Calculated properties

## ScRhTe (space group F-43m)
HSE results
computed least direct gap: 1.07 eV

## strontium monosilicide (space group Pnma, no. 62)
r²SCAN results
energy of formation: -0.54 eV/atom
lab value: SrSi (Cmcm): formation enthalpy -103.4 kJ/mol (powder, 298 K, Knudsen effusion mass spectrometry and weight loss)

## crystal of GeO2 with aluminum doping of 10^18 per cm³, thermally annealed at 700 °C following 700 °C growth at anion share 0.8 under hydrogen at 10^0 bar
VASP (PBEsol) results
remark: hydrogen from H2 or its compound with the anion, whichever gives it the lower chemical potential
acceptor level: 0.112 eV

## crystal of GaAs grown at anion share 0.65 and a temperature of 1000 °C, with zinc doping of 10^19.25 per cm³
VASP (PBEsol with hybrid band edges) results
log10 of the holes per cm³: 19.25
acceptor level: 0.0223 eV
log10 of the solubility per cm³: 20.52
supersaturation: -0.601 eV

## tetrarooseveltite (bismuth(III) arsenate)
HSE results
computed band gap: 4.40 eV

## (111) surface of diamond strained by +2% and fully terminated with equal numbers of chlorine, fluorine and hydrogen atoms
GGA-PBEsol results
grafting energy: 0.816 eV per site

## PdHf2Mg2 (space group I4/mmm, no. 139), (001) surface
PET-MAD, on a structure that it relaxed and DFT didn't results
adsorption energy of H by a learned potential, which relaxed the structure: -0.39 eV
adsorption energy of CO by a learned potential, which relaxed the structure: -1.87 eV
adsorption energy of H less that of CO by a learned potential, which relaxed the structure: 1.48 eV

## Rh3Si2Te4 (space group P21/c)
r²SCAN+rVV10 results
net moment: 0.00 μB/atom